Computed values

Sb2SSeTe (P21/m); MACE-MPA-0+D3(BJ) (machine-learned potential); volume: 27.7 Å³ per atom
rock-salt gallium(III) nitride; PBEsol; volume: 9.4 Å³ per atom; vs measured: GaN (P63mc): volume 11.52 Å³/atom (diffraction)
In2Hf2O7 (C2/m); SevenNet-l3i5 (machine-learned potential); volume: 15.6 Å³ per atom
Ni3Sn2Bi2 (C2/m); PET-OMat-S (machine-learned potential); volume: 19.8 Å³ per atom
ordered Cs0.5Rb0.5PbCl1.5I0.5Br (Pmm2); r2SCAN; volume: 40.5 Å³ per atom
potassium bismuthate (R-3c); PBEsol; volume: 14.7 Å³ per atom
monoclinic lithium sulphate; PBE; volume: 12.1 Å³ per atom; vs measured: volume 11.70 Å³/atom (diffraction)
TiPS3 (R-3); PBE+D3(BJ); volume: 18.1 Å³ per atom
Hg5Se4Te (I-4m2); r2SCAN; volume: 30.8 Å³ per atom
C49 hafnium disilicide; PET-OMAD-S (machine-learned potential); volume: 15.9 Å³ per atom; vs measured: volume 16.23 Å³/atom (diffraction)
3C-silicon carbide; PET-OMat-S (machine-learned potential); volume: 10.5 Å³ per atom; vs measured: volume 10.35 Å³/atom (diffraction)
ordered Cd0.25Mg0.5Zn0.25Te (Pm); r2SCAN+D3(BJ); volume: 32.2 Å³ per atom
zinc-blende mercuric sulfide; LDA; volume: 24.8 Å³ per atom; vs measured: volume 25.05 Å³/atom (diffraction)
ilmenite nickel(II) titanate (R-3); PBEsol; volume: 9.8 Å³ per atom; vs measured: volume 10.11 Å³/atom (diffraction)
KGeI3 (R3m); PBEsol; volume: 40.4 Å³ per atom
Ti2CrN3 (Immm); PBE; volume: 9.3 Å³ per atom
Y2Sc2Si3 (P-6m2); PET-OMat-S (machine-learned potential); volume: 25.5 Å³ per atom
La2TaSbO8 (Cm); r2SCAN; volume: 13.6 Å³ per atom
Al4P3Sb (Cm); PBE; volume: 22.9 Å³ per atom
GaBSb2 (P3m1); PET-OMat-S (machine-learned potential); volume: 23.8 Å³ per atom
ordered Zr0.5Ti0.5NI (Pmm2); PBE+D3(BJ); volume: 22.2 Å³ per atom
TaVO5 (Pmn21); PBEsol; volume: 12.9 Å³ per atom; vs measured: TaVO5 (Pnma): volume 16.19 Å³/atom (diffraction)
bcc barium metal; r2SCAN; volume: 65.0 Å³ per atom; vs measured: volume 62.50 Å³/atom (5 K, diffraction)
Cs2Se3 (Cmc2_1); MACE-MPA-0 (machine-learned potential); volume: 41.4 Å³ per atom; vs measured: volume 37.86 Å³/atom (diffraction)
selenium disulfide (C2); PBE+D4; volume: 23.1 Å³ per atom
ordered Al0.25In0.5Ga0.25As (P-42m); PBEsol; volume: 25.4 Å³ per atom
zirconium diboride (Cmmm); PBE; volume: 10.3 Å³ per atom; vs measured: ZrB2 (P6/mmm): volume 10.18 Å³/atom (diffraction)
ordered AlP0.2As0.8 (Cm); PET-MAD-S 1.6 (machine-learned potential); volume: 22.4 Å³ per atom
ordered In0.375Al0.5Ga0.125As (Amm2); PET-OMAD-S (machine-learned potential); volume: 24.7 Å³ per atom
AuGaGeTeSe3 (P1); PBE; volume: 27.5 Å³ per atom
Th2Co3Au (P-6m2); PBEsol; volume: 18.9 Å³ per atom
MoReS4 (Pm); rev-vdW-DF2; volume: 17.8 Å³ per atom